Computed values

In₃PAsSb (space group Cm), (010) slab, 8.9-Å-thick slab / hybrid DFT (HSE06) / calculated lowest direct bandgap 1.629 eV
AgGaNBr (space group R3m), (11-20) surface, 10.0 Å film / DFT (PBEsol) / calculated lowest direct bandgap 0.699 eV
ordered Cd₀.₅Hg₀.₅S₀.₅Se₀.₅ (space group R3m), (112̄0) slab, 4.2-Å-thick slab / PBE+D3 / calculated lowest direct bandgap 1.556 eV
Li₂TeO₃ (space group C2/c), sheet, 1 layer thick / HSE06@PBE / calculated lowest direct bandgap 5.587 eV
β-Ge3N4 (space group P63/m) / DFT (LDA) / calculated lowest direct bandgap 2.121 eV
Ga₂AlAs₃ (space group Imm2), (010) slab, 12.1-Å-thick slab / MS2 / calculated lowest direct bandgap 1.720 eV
Janus PtSSe (space group P3m1), sheet, 1 layer thick / optB88-vdW / calculated lowest direct bandgap 1.665 eV
Cs₂AuCuO₂ (space group C2/m), (010) slab, 8.7-Å-thick slab / r²SCANh / calculated lowest direct bandgap 1.720 eV
InGaS₃ (space group Cc), (010) slab, 6.7-Å-thick slab / rSCAN / calculated lowest direct bandgap 2.000 eV [experimental value: bulk InGaS3 (P61): band gap = 2.73 eV (imaging spectroscopic ellipsometry)]
ordered GaTe₀.₅Se₀.₅ (space group R3m), sheet, 1 layer thick / r²SCAN+D3(BJ) / calculated lowest direct bandgap 1.691 eV [experimental value: GaTe0.5Se0.5 (alloy, monoclinic, C2/m): band gap = 1.8 eV (nanostructure, photoluminescence)]
wurtzite GaP (space group P6₃mc) / HSE06@PBE / calculated lowest direct bandgap 2.021 eV [experimental value: GaP (P63mc): band gap = 2.19 eV (nanostructure, film, 10 K, photoluminescence excitation)]
orthorhombic LiGaS₂, (100) slab, 6.5-Å-thick slab / DFT (PBEsol) / calculated lowest direct bandgap 2.469 eV [experimental value: bulk LiGaS2 (orthorhombic Pna21): band gap = 4.15 eV (single crystal, optical absorption)]
Cd₂ZnS₂Se (space group Imm2), (010) slab, 12.2-Å-thick slab / HSE06@PBE / calculated lowest direct bandgap 2.385 eV
ordered W₀.₄Mo₀.₆S₀.₆Se₁.₄ (space group Cm), sheet, 2 layers thick / r²SCANh / calculated lowest direct bandgap 1.929 eV
NaLuO₂ (space group I4₁/amd), (001) slab, 10.1-Å-thick slab / HSE06@PBE / calculated lowest direct bandgap 4.492 eV
Al2NP (space group P3m1), (11-20) surface, 6.9 Å film / hybrid DFT (HSE06) / calculated lowest direct bandgap 2.420 eV